First-principles data

compound  symmetry  functional  lattice constant a [Å]  lattice constant b [Å]  lattice constant c [Å]  measured
AlGaB₄N₆  Pm  r2SCAN  4.781  2.765  6.831  -
In2PO5  P-1  PBEsol  5.256  6.374  6.829  a = 5.22, b = 6.322, c = 6.789 Å (crystal structure determination, on the paper's own axes)